First-principles data

Q: What does DFT-PBEsol give for rhombohedral Zr5C2N3 in No. 166 (-0.75% isotropic strain within the (0001) plane)?
A: The electronic density of states near the Fermi level (within about 0.2 eV) is 0.255 states/eV per atom.

Q: What does r2SCAN+rVV10 give for rock-salt tantalum monocarbide in No. 225?
A: The electronic density of states near the Fermi level (within about 0.2 eV) is 0.296 states/eV per atom, the mean magnitude of the group velocity on the Fermi surface is 10.26 10⁵ m/s, the Hill-averaged shear modulus GH is 232.0 GPa, the Young's modulus (Voigt–Reuss–Hill average) is 568.9 GPa, the single-crystal elastic constant C11 is 759.3 GPa and the single-crystal elastic constant C12 is 139.6 GPa.
Experiment gives it a shear modulus of 216 GPa (room-temperature experiment of Brown et al. 1966), a Young's modulus of 550 GPa, a C11 of 595 GPa (B1, single crystal, ultrasonics) and a C12 of 150 GPa (B1, single crystal, neutron data).

Q: What does DFT-PBE give for hexagonal LuPdIn in No. 189?
A: The electronic density of states near the Fermi level (within about 0.2 eV) is 0.628 states/eV per atom.

Q: What does vdW-DF-C09 give for orthorhombic ordered Hf0.5Zr0.5N in No. 59?
A: The electronic density of states near the Fermi level (within about 0.2 eV) is 0.234 states/eV per atom.

Task: estimate the GFN1-xTB (tight binding) result for tetragonal ordered Zr0.5Ti0.5Se2 in No. 119.
Answer: electronic density of states near the Fermi level (within about 0.2 eV) 0.554 states/eV per atom

Task: estimate the optB86b-vdW result for trigonal GeSi3C3Sn in No. 156.
Answer: electronic density of states near the Fermi level (within about 0.2 eV) 0.217 states/eV per atom

Task: estimate the DFT-r2SCAN result for rhombohedral Mn2Te3 in No. 167 (+1.6% isotropic strain within the (0001) plane).
Answer: electronic density of states near the Fermi level (within about 0.2 eV) 0.582 states/eV per atom and maximum site-projected spin moment 3.579 Bohr magnetons

Q: What does r2SCAN+SOC give for CdHgO2 in P4/mmm (+2.25% uniaxial strain along [100], other dimensions held)?
A: The electronic density of states near the Fermi level (within about 0.2 eV) is 0.141 states/eV per atom.

Task: estimate the DFT-PBEsol result for tetragonal BaNiS2 in No. 129 (ε = +2% along [001], all other strain components zero).
Answer: electronic density of states near the Fermi level (within about 0.2 eV) 0.513 states/eV per atom

Q: What does DFT-PBEsol give for tetragonal CeMo2CSi2 in No. 123 (remark: doubtful)?
A: The electronic density of states near the Fermi level (within about 0.2 eV) is 0.786 states/eV per atom.

Q: What does DFT-PBE give for tetragonal FeCo2Ni in No. 123 (in the FePt2Ni lattice) (remark: doubtful)?
A: The electronic density of states near the Fermi level (within about 0.2 eV) is 1.202 states/eV per atom and the mean magnitude of the group velocity on the Fermi surface is 2.632 10⁵ m/s.

Q: What does PBE+D3 give for rock-salt gallium(III) phosphide?
A: The electronic density of states near the Fermi level (within about 0.2 eV) is 0.530 states/eV per atom and the mean magnitude of the group velocity on the Fermi surface is 8.210 10⁵ m/s.

Q: What does DFT (LDA) give for trigonal VSnHfSe6 in No. 156?
A: The electronic density of states near the Fermi level (within about 0.2 eV) is 0.355 states/eV per atom, the degree of spin polarisation around EF is 63.85 % and the maximum site-projected spin moment is 1.213 Bohr magnetons.

Q: What does DFT (LDA) give for ZrMoN2 in P-6m2 (+1% biaxial strain in the (0001) plane)?
A: The electronic density of states near the Fermi level (within about 0.2 eV) is 0.274 states/eV per atom and the mean magnitude of the group velocity on the Fermi surface is 2.397 10⁵ m/s.

Q: What does r2SCAN+D3(BJ) give for monoclinic Cu2NCl in No. 5?
A: The electronic density of states near the Fermi level (within about 0.2 eV) is 0.394 states/eV per atom and the mean magnitude of the group velocity on the Fermi surface is 3.781 10⁵ m/s.

Q: What does PW91 give for K2NiF4-type La2CoO4?
A: The electronic density of states near the Fermi level (within about 0.2 eV) is 0.469 states/eV per atom, the degree of spin polarisation around EF is -66.26 % and the maximum site-projected spin moment is 1.805 Bohr magnetons.
Measurements on La2CoO4 (phase not stated) find an ordered moment of 2.9 μB (single crystal, for Co, same in both magnetic phases, not corrected for zero-point reduction, neutron diffraction).

Task: estimate the DFT-PBEsol result for cubic GdLaPd4 in No. 216 (remark: doubtful).
Answer: electronic density of states near the Fermi level (within about 0.2 eV) 0.459 states/eV per atom and degree of spin polarisation around EF -28.60 %

Q: What does rSCAN give for tetragonal VWN2 in No. 123?
A: The electronic density of states near the Fermi level (within about 0.2 eV) is 0.608 states/eV per atom, the mean magnitude of the group velocity on the Fermi surface is 3.901 10⁵ m/s, the degree of spin polarisation around EF is 9.92 % and the maximum site-projected spin moment is 1.835 Bohr magnetons.

Q: What does DFT (LDA) give for Ta3Ag3Sn2 in P4mm (on the lattice of Zr3Ag3Sn2)?
A: The electronic density of states near the Fermi level (within about 0.2 eV) is 0.899 states/eV per atom.

Task: estimate the vdW-DF-cx result for cubic AuGa3 in No. 223 (at 2.5 GPa) (remark: doubtful).
Answer: electronic density of states near the Fermi level (within about 0.2 eV) 0.419 states/eV per atom

Q: What does DFT-r2SCAN give for WCrSi4 in Cmmm (-0.8% biaxial strain in the (001) plane)?
A: The electronic density of states near the Fermi level (within about 0.2 eV) is 0.074 states/eV per atom.

Q: What does r2SCAN+D3(BJ) give for monoclinic ZrSnSe4 in No. 12 (+2% strain applied along the [001] axis)?
A: The electronic density of states near the Fermi level (within about 0.2 eV) is 0.172 states/eV per atom, the energy difference ΔE with respect to the unstrained lattice is 2.499 meV atom⁻¹ and the uniaxial stress σ (positive in tension) is 1.567 GPa.

Task: estimate the DFT-PBEsol result for D019 La3Al.
Answer: electronic density of states near the Fermi level (within about 0.2 eV) 1.218 states/eV per atom

Task: estimate the DFT-PBEsol result for rhombohedral FeCoNi2 in No. 160 (at 1.5 GPa).
Answer: electronic density of states near the Fermi level (within about 0.2 eV) 1.200 states/eV per atom, degree of spin polarisation around EF -73.82 % and maximum site-projected spin moment 2.739 Bohr magnetons

Task: estimate the DFT-PBE result for tetragonal Fe2Co2N in No. 123 (-1.2% isotropic strain within the (001) plane).
Answer: electronic density of states near the Fermi level (within about 0.2 eV) 0.925 states/eV per atom, maximum site-projected spin moment 2.306 Bohr magnetons, energy difference ΔE with respect to the unstrained lattice 4.035 meV atom⁻¹ and average in-plane stress (tensile positive) -5.165 GPa

Q: What does DFT-r2SCAN give for Mo in P63/mmc?
A: The electronic density of states near the Fermi level (within about 0.2 eV) is 1.158 states/eV per atom.

Q: What does DFT-r2SCAN give for rock-salt HfN in Fm-3m?
A: The electronic density of states near the Fermi level (within about 0.2 eV) is 0.291 states/eV per atom and the mean magnitude of the group velocity on the Fermi surface is 11.27 10⁵ m/s.

Q: What does DFT-PBEsol give for cubic Ni3Fe in No. 225 (remark: doubtful)?
A: The electronic density of states near the Fermi level (within about 0.2 eV) is 1.003 states/eV per atom and the degree of spin polarisation around EF is -56.25 %.

Task: estimate the DFT-r2SCAN result for hexagonal Mg2WB6 in No. 191.
Answer: electronic density of states near the Fermi level (within about 0.2 eV) 0.225 states/eV per atom

Task: estimate the RPBE result for Ni2GaAs in Pmc21 (-2% biaxial strain in the (001) plane).
Answer: electronic density of states near the Fermi level (within about 0.2 eV) 0.332 states/eV per atom

Q: What does DFT-PBEsol give for tetragonal Sc2Ni2Sn in No. 127?
A: The electronic density of states near the Fermi level (within about 0.2 eV) is 0.705 states/eV per atom.

Q: What does DFT-PBEsol give for Rh in Fm-3m?
A: The electronic density of states near the Fermi level (within about 0.2 eV) is 1.354 states/eV per atom and the mean magnitude of the group velocity on the Fermi surface is 5.901 10⁵ m/s.